Calculated properties

With r2SCAN, we obtain for Cs2TlBiF6 in Fm-3m, no. 225 a cell volume per atom of 23.5 Å³ per atom. In experiments on Cs2TlBiF6 (Fm-3m), the volume is 23.01 Å³/atom (diffraction).